Calculated properties

hexagonal Ce₂O₃ (0001), 5.9-Å-thick slab by DFT-PBEsol → work function 2.62 eV [lab value: Ce2O3 (phase not stated): work function 3.21 eV (1700 K, effective work function, thermionic emission)]
monoclinic ZrTiS₄ (010) (P2₁/m, #11), 3.7-Å-thick slab by DFT-PBEsol → ionization potential 6.35 eV
monoclinic Ge₂SiN₄ (Pm, #6), carbon on the nitrogen site (site 3 of 8), site fraction 1/16 by DFT-PBE → net spin moment of the cell 1 μB, largest spin moment on one atom 0.243 μB
cubic Sn₄GeC₃ (P-43m, #215) by DFT-HSE06 → calculated band gap 0.00 eV
Sr2HfZrO6 (P4/mmm) by PBE+D3(BJ) → shear modulus (Hill average) 96.22 GPa, Young's modulus (Hill average) 240.8 GPa, elastic constant C11 283.0 GPa, elastic constant C12 128.4 GPa, elastic constant C13 72.56 GPa, elastic constant C33 339.2 GPa
orthorhombic WMo₄C₅ (010) (Amm2, #38), 21.7-Å-thick slab by DFT-r2SCAN → density of states within about 0.2 eV of the Fermi level 0.278 states/eV per atom
trigonal BeZn₂S₃ (P3m1, #156), neutral native beryllium interstitial, supercell size: 24 atoms, reference: pure elements by DFT-r2SCAN → formation energy 3.74 eV
Ta2VN3 (P-62m), (10-11) surface, 9.6 Å film by DFT-r2SCAN (remark: doubtful: it includes the strain energy of another functional's geometry) → surface energy 2.49 J/m2
monoclinic W₂Se₃S (Cm, #8), isolated sheet, 1-layer slab by PBE+D3(BJ) → mean distance to the nearest neighbour 2.473 Å, height between the outermost atoms 3.425 Å, lattice constant a 3.254 Å, lattice constant b 5.631 Å
orthorhombic InGa₂AlP₄ (Amm2, #38), neutral phosphorus-on-indium antisite defect, cell size N_atoms = 32 by DFT-PBEsol → calculated widest gap near the Fermi level 0.664 eV, calculated gap between filled and empty levels 0.017 eV
antifluorite Na2Se (Fm-3m), (110) surface, 9.7 Å film by MS2 (remark: doubtful: it includes the strain energy of another functional's geometry) → surface energy 0.37 J/m2
tetragonal GeScBiTe₄ (I-4m2, #119) by r2SCAN+SOC → formation energy -0.45 eV/atom
monoclinic ZrO2 (P21/c), (001) surface, 7.8 Å film by HSE06@PBE → ionization potential 8.37 eV
vulcanite (CuTe) by r2SCAN+D4 → density of states within about 0.2 eV of the Fermi level 0.326 states/eV per atom, mean Fermi velocity 7.324 10⁵ m/s
Ti3Ni4 (R-3), Cu substituting for Ni (12-fold site), 1 in 16 by DFT-r2SCAN (remark: doubtful: the average over energy may be far from the value at the Fermi level itself, and can even change the other way) → density of states within about 0.4 eV of the Fermi level 0.808 states/eV per atom
tetragonal PtCuAl₄ (100) (I422, #97), 9.1-Å-thick slab by revPBE (remark: doubtful) → density of states within about 0.2 eV of the Fermi level 0.305 states/eV per atom
rhombohedral Cs₄NaLiGa₂Cl₁₂ (R3m, #160) by DFT (LDA) (remark: doubtful: it includes the strain energy of another functional's geometry) → energy of mixing from Cs2LiGaCl6 and Cs2NaGaCl6 in the R-3m structure 0.382 meV/atom
orthorhombic PbF₂, indium on the lead site, site fraction 1/8 by DFT-PBE (remark: doubtful: it includes the strain energy of another functional's geometry) → substitution energy 1.31 eV
β-cristobalite SiO₂ (110) (I-42d, #122), 10.6-Å-thick slab by PBE0@PBE → calculated smallest direct gap 6.497 eV [lab value: bulk SiO2 (P42/mnm): optical gap 8.75 eV (single crystal, 290 K, optical absorption threshold)]
tetragonal Hf₂SiAs₃ (P-4m2, #115), germanium on the arsenic site (8-fold site), site fraction 1/12 by DFT-PBEsol → substitution energy 0.20 eV
monoclinic W₂PN₃ (Cm, #8) by PET-OMat-S (machine-learned potential) → formation energy -0.19 eV/atom
rhombohedral SiGe₅N₈ (R-3m, #166) by MACE-MPA-0 (machine-learned potential) → volume 9.9 Å³/atom
zinc-blende BP (110) (F-43m, #216), 6.4-Å-thick slab by DFT-HSE06 → electron affinity 4.82 eV
trigonal B₂AsSb (11-20) (P3m1, #156), 7.1-Å-thick slab by PBEsol+D3(BJ) → ionization potential 5.00 eV